WC predicts that Cu2InAlSe4 [C2] (remark: doubtful: it includes the strain energy of another functional's geometry) has an energy relative to the I-42m order of -1.750 meV/atom.
revTPSS gives Sr2PdAg [P21/m] (remark: doubtful: it includes the strain energy of another functional's geometry) a formation energy of -0.33 eV/atom.
DSH gives Cd2HfTiO6 [R3] (+3% uniaxial strain along [0001]) a computed band gap of 5.22 eV.
PBEsol gives Ni3In [Pm-3m] (+4.5% shear strain between [001] and [110]) a computed band gap of 0.00 eV. As measured, unstrained Ni3In (P63/mmc) has a band gap of 0 eV (a metal, no gap).
PBEsol gives CdZn<sub>2</sub>Mg<sub>3</sub>Se<sub>3</sub>Te<sub>3</sub> [Cm, monoclinic] a volume of 28.1 Å³/atom.
r2SCAN predicts that T′-lanthanum cuprate (biaxially strained by -0.8% in the (100) plane) has a computed band gap of 0.00 eV.
optB86b-vdW gives GaAlPt<sub>10</sub>As<sub>2</sub> [I4/mmm, tetragonal] a density of states within about 0.4 eV of the Fermi level of 0.235 states/eV per atom.
AM05 gives Ti2PSb [P63/mmc] (+2% uniaxial strain along [11-20]) a density of states within about 0.2 eV of the Fermi level of 0.377 states/eV per atom.
MS-B86bl gives Ag<sub>3</sub>Pt<sub>4</sub>Ir [P3m1, trigonal] a density of states within about 0.2 eV of the Fermi level of 1.170 states/eV per atom and a spin polarisation near the Fermi level of 1.72 %.
PBEsol predicts that Pb<sub>2</sub>Ag<sub>2</sub>Y [I4/mmm, tetragonal] has a density of states within about 0.2 eV of the Fermi level of 0.353 states/eV per atom, a shear modulus (Hill average) of 11.23 GPa, a Young's modulus (Hill average) of 31.90 GPa, an elastic constant C11 of 72.50 GPa, an elastic constant C12 of 62.19 GPa and an elastic constant C13 of 59.43 GPa.
HSE06 predicts that BaPbAl4Se4Te4 [C222] has a computed band gap of 2.57 eV.
PBEsol+DMFT gives Zn<sub>4</sub>CoTi<sub>5</sub> [P4/mmm, tetragonal] a largest lasting moment of a d shell in the paramagnet of 0.449 μB, a largest instantaneous moment of a d shell of 1.746 μB and a mass enhancement of the quasiparticles of 1.376.
PBEsol predicts that chromium(II) diphosphate [P2<sub>1</sub>/c, monoclinic] (remark: doubtful) has a hole mass (harmonic mean over directions) of 6.465 m_e.
HSE06+BSE gives ordered Hf<sub>0.25</sub>Zr<sub>0.75</sub>O<sub>2</sub> [I-42m, tetragonal] (biaxially strained by +1.5% in the (100) plane) a reflectance at 589 nm of 15.58 % and a refractive index at 589 nm of 2.304.
rVV10 predicts that C<sub>10</sub>H<sub>4</sub>I<sub>2</sub>N<sub>4</sub>S<sub>4</sub> [P2<sub>1</sub>/c, monoclinic] has a volume of 16.1 Å³/atom.
PBEsol gives BaAl2B2O7 [Cmcm] a volume of 11.8 Å³/atom.
MACE-MPA-0 (machine-learned potential) predicts that Hf2TaNiSi4 [Pmm2] has a volume of 15.5 Å³/atom.
PET-MAD-S 1.6 (machine-learned potential) predicts that Pb<sub>2</sub>KRbAs<sub>2</sub> [P3m1, trigonal] has a formation energy of -0.49 eV/atom.
BLYP gives W<sub>2</sub>Ta [Fd-3m, cubic] a density of states within about 0.2 eV of the Fermi level of 0.970 states/eV per atom.
PBEsol predicts that FeLiC<sub>2</sub>O<sub>6</sub> [R-3, rhombohedral] (remark: not the ground state; doubtful) has a hole mass (harmonic mean over directions) of 2.772 m_e.
HSE06 predicts that Cu<sub>4</sub>Sc<sub>3</sub> [I4/mmm, tetragonal] (biaxially strained by +1.6% in the (001) plane) has a density of states within about 0.2 eV of the Fermi level of 0.380 states/eV per atom, a spin polarisation near the Fermi level of 16.65 %, a largest spin moment on one atom of 0.314 μB, an energy relative to the unstrained cell of 3.350 meV/atom and a mean in-plane stress, positive in tension of 1.906 GPa.
HISS predicts that ordered TiS0.5Se0.5Te [#160] has a computed smallest direct gap of 1.567 eV.
rev-vdW-DF2 predicts that InS<sub>2</sub> [P-3m1, trigonal] has a density of states within about 0.2 eV of the Fermi level of 0.706 states/eV per atom and a mean Fermi velocity of 5.148 10⁵ m/s.
MGGAC predicts that Fe<sub>6</sub>C<sub>3</sub>N<sub>2</sub> [R-3m, rhombohedral] (at 2 gigapascals) has a density of states within about 0.4 eV of the Fermi level of 0.782 states/eV per atom.